Simulation summary

Ir2PtCuAl8 (C222) was studied in SevenNet-0 (machine-learned potential), where its atomic volume equals 15.8 Å3/atom.

rhombohedral Sn₂GeSiO₆ (R3) was studied in MACE-MPA-0 (machine-learned potential), where its elastic stiffness coefficient c44 equals 7.21 GPa and its Poisson's ratio from the Hill-averaged bulk and shear moduli equals 0.284.

tetragonal Sr₂RuNbO₆ (P4/mmm) (at a pressure of 4.5 GPa) was studied in DFT (r2SCAN) (remark: doubtful), where its density of electronic states g(E) within roughly 0.2 eV on either side of the Fermi level equals 0.144 states/eV per atom, its spin polarisation in the vicinity of the Fermi level equals -86.16 % and its highest spin magnetic moment among all atomic sites equals 0.605 Bohr magnetons.

tetragonal GdCo₉Ge₂ (I4₁/amd) was studied in PBE+U, where its atomic volume equals 12.8 Å3/atom.

A sheet of Hf₄S₃Te₃Se₂ (in-plane ε_xx = ε_yy = +1%) was studied in hybrid DFT (HSE06), where its ionization potential equals 5.18 eV.

tetragonal Li₃Co₄O₄F₃ (I4/mmm) (ε_biax = -1% in the (001) plane) was studied in DFT (PBE), where its density of electronic states g(E) within roughly 0.4 eV on either side of the Fermi level equals 0.712 states/eV per atom, its spin polarisation in the vicinity of the Fermi level equals -76.45 %, its highest spin magnetic moment among all atomic sites equals 2.530 Bohr magnetons, its energy relative to the unstrained structure equals 1.398 meV atom⁻¹ and its mean in-plane stress σ_∥ (positive = tensile) equals -1.980 GPa.

trigonal CsSbP₂O₈ (P3̄) (+1.6% uniaxial deformation along [0001]) was studied in DFT (PBEsol), where its avg. transverse strain ε_T equals -0.273 %.

In the lab, CuInO2 (3-layer polytype, R-3m) shows a highest zone-centre phonon of 678 cm⁻¹ (powder, Raman). 2H-CuInO₂ (P6₃/mmc) was studied in r2SCAN+rVV10 (remark: without LO-TO splitting), where its highest optical phonon frequency at Γ equals 734 cm-1.

monoclinic Li₅Ni₂Mn₅O₁₂ (C2) was studied in PBE+U, where its magnetization M equals 1.00 Bohr magnetons per atom.

Within DFT (PBEsol), rhombohedral MnFe₃ (R3̄m) is found to have a magnetization M of 1.77 Bohr magnetons per atom.

Within DFT (r2SCAN), rhombohedral SnSi₁₃ (R3) is found to have a ΔH_f of 0.03 eV per atom.

HgCdTe2 (P63mc) was studied in DFT (PBE), where its ρ_calc equals 6.443 g cm⁻³, its average nearest-neighbor distance ⟨d_NN⟩ equals 2.872 Å, its unit cell dimension a equals 4.695 Å, its lattice parameter c equals 15.34 Å and its mean bond length between the Cd site and its 4 nearest neighbours equals 2.870 Å.

Within rSCAN, hexagonal Co₂MoVP₄ (P6̄m2) is found to have a density of electronic states g(E) within roughly 0.2 eV on either side of the Fermi level of 0.409 states/eV per atom.

Within SevenNet-l3i5 (machine-learned potential), ZrTiO4 (P-4m2) is found to have an atomic volume of 10.9 Å3/atom.

In experiments on unstrained Hf0.5Ti0.5O2 (Pbcn), the density is 7.21 g/cm³. monoclinic ordered Hf₀.₅Ti₀.₅O₂ (C2/m) (ε_biax = -1.6% in the (001) plane) was studied in DFT (PBEsol), where its unit cell dimension a equals 10.58 Å, its lattice constant b equals 3.816 Å, its lattice parameter c equals 7.788 Å, its ρ_calc equals 6.509 g cm⁻³, its average nearest-neighbor distance ⟨d_NN⟩ equals 1.957 Å and its min. Ti–1NN distance equals 1.939 Å.

Within PET-OMat-S (machine-learned potential), monoclinic Hf₅NbN₆ (P2/m) is found to have a polycrystalline shear modulus in the Voigt-Reuss-Hill approximation of 131.1 GPa, an aggregate Young's modulus Y (VRH) of 336.0 GPa, a Poisson's ratio from the Hill-averaged bulk and shear moduli of 0.281, an aggregate compressional wave velocity V_P of 5.805 km s⁻¹, a shear sound speed (polycrystalline) of 3.201 km s⁻¹ and a Debye characteristic temperature from elastic data of 469.6 K.

A sheet of GeSe was studied in DFT (PBE) (remark: doubtful), where its m_e* equals 0.20 m₀.

Within DFT (PBEsol), cubic KOs₂S₆ (Fd3̄m) (at a pressure of 2 GPa) is found to have a computed band gap E_g of 0.00 eV.

cubic NbWMo₂ (Fm3̄m) was studied in PET-OMat-S (machine-learned potential), where its ΔH_f equals -0.09 eV per atom.

orthorhombic Mn₇FeNi₈ (Fmmm) was studied in r2SCAN+rVV10 (remark: doubtful: it includes the strain energy of another functional's geometry), where its ΔH_f equals -0.27 eV per atom.

Al2InGaO6 (R3) (at 6 GPa) was studied in HSE06@PBE, where its computed direct gap E_g,dir equals 5.340 eV.

Experiment gives Co (P63/mmc) a = 2.5, c = 4.1 Å (hcp, 298 K) and a density of 8.9 g/cm³ (α, hcp, 293 K). Within DFT (PBE), α-Co is found to have a unit cell dimension a of 2.491 Å, a lattice parameter c of 4.031 Å, a ρ_calc of 9.032 g cm⁻³, an average nearest-neighbor distance ⟨d_NN⟩ of 2.476 Å, a min. Co–1NN distance of 2.476 Å and a distance from cobalt to the furthest atom in its first coordination sphere of 2.491 Å.

orthorhombic KLaZr₂O₆ (Amm2) was studied in SevenNet-l3i5 (machine-learned potential), where its ΔH_f equals -3.14 eV per atom.

cubic ordered Na₀.₇₅Li₀.₂₅I (P4̄3m) was studied in MACE-MPA-0 (machine-learned potential), where its ΔH_f equals -1.35 eV per atom.